Simulation summary

Task: estimate the DFT-r2SCAN result for Sc3Co8Cu in R3m.
Answer: orbital-resolved DOS at E_F for Sc 3d (eV⁻¹ per Sc atom) 0.42, orbital-resolved DOS at E_F for Co 3d (eV⁻¹ per Co atom) 1.02 and orbital-resolved DOS at E_F for Cu 3d (eV⁻¹ per Cu atom) 0.11

Task: estimate the DFT-r2SCAN result for Ba6PtAu2P in R3.
Answer: mean Bader basin volume V_Bader of Ba 37.4 Å³, mean Bader basin volume V_Bader of Pt 47.9 Å³, mean Bader basin volume V_Bader of Au 53.3 Å³ and mean Bader basin volume V_Bader of P 45.3 Å³

Q: What does DFT-r2SCAN give for Sc2MgNi2 in Immm?
A: The unscreened Drude plasma energy is 4.17 eV, the minimum principal-axis bare plasma energy ħω_p,min is 3.12 eV, the lowest plasmon energy ħω_pl is 12.88 eV, the Q_LSP (−ε′/ε″) at 633 nm is 0.15, the solar absorptance at zero transmittance is 41 % and the visible light transmission (VLT) through a 10 nm film is 28 %.

Q: What does DFT-r2SCAN give for NaAcO2 in I4_1/amd?
A: The electron DOS mass m_de is 0.39 m_e, the N_C (300 K) is 6.1e+18 per cm³, the spacing of the two lowest CBs is 2.20 eV, the hole effective mass m_h* is 1.2 m_e, the hole DOS effective mass is 4.6 m_e and the effective density of states at the valence band edge at room temperature is 2.5e+20 per cm³.

Task: estimate the r2SCAN+rVV10 result for La4CoN in C2/m.
Answer: net spin moment 0.1 μB per atom

Task: estimate the DFT-r2SCAN result for NdFe4P12 in Im-3.
Answer: density of states at the Fermi energy 0.37 per eV per atom

Q: What does DFT-r2SCAN give for MnFe3Rh4 in P4/mmm?
A: The magnetic polarization J is 1.96 T and the spin polarization at E_F is -50 %.

Task: estimate the r2SCAN+rVV10 result for WMoTe3Se in P-6m2.
Answer: E above hull 51 meV atom⁻¹, cohesive energy 4.39 eV atom⁻¹, ρ 8.44 g/cm³ and formation energy per atom including spin-orbit coupling -0.266 eV atom⁻¹

Task: estimate the DFT-r2SCAN result for Sc4CoPd2Zn in R-3m.
Answer: net spin moment 0.0 μB per atom

As measured, PbTa4O11 (R3) has a band gap of 3.8 eV (powder).
Task: estimate the DFT-HSE06 result for PbTa4O11 in R32.
Answer: computed electronic band gap 4.5 eV

Q: What does DFT-r2SCAN give for FeNi4Cu3 in I4/mmm?
A: The magnetic polarization J is 0.67 T and the spin polarization at E_F is -42 %.

Q: What does DFT-r2SCAN give for Y4NiZn in F-43m?
A: The V_zz at the Ni nucleus is 7.77 ×10²¹ V/m², the η_Q(Ni) is 0.00, the magnitude of the Ni quadrupole coupling constant is 30.5 MHz, the highest NQR transition frequency for Ni is 15.2 MHz, the V_zz at the Zn nucleus is 0.86 ×10²¹ V/m² and the η_Q(Zn) is 0.00.

Task: estimate the r2SCAN+rVV10 result for C6H12N2O2S in P-1.
Answer: heat of formation -0.3 eV atom⁻¹

Task: estimate the r2SCAN+rVV10 result for C2H6N4O4PRb in Fdd2.
Answer: modulus of rigidity (G) 15.0 GPa, Young's modulus 38.7 GPa, Poisson's ratio (μ) 0.29, ρ 2.41 g/cm³, bulk modulus 30.2 GPa and universal anisotropy factor A_U 0.71

Q: What does DFT-r2SCAN give for PrRu2P2 in I4/mmm?
A: The stiffness matrix element C11 is 311 GPa, the stiffness matrix element C12 is 120 GPa, the stiffness matrix element C13 is 77.8 GPa, the stiffness matrix element C33 is 106 GPa, the stiffness matrix element C44 is 53.5 GPa and the stiffness matrix element C66 is 150 GPa.

In the lab, LaTaON2 (phase not stated) shows an optical gap of 2.0 eV (powder, diffuse reflectance onset).
Q: What does DFT-r2SCAN give for LaTaON2 in P2_1/c?
A: The computed electronic band gap is 1.7 eV.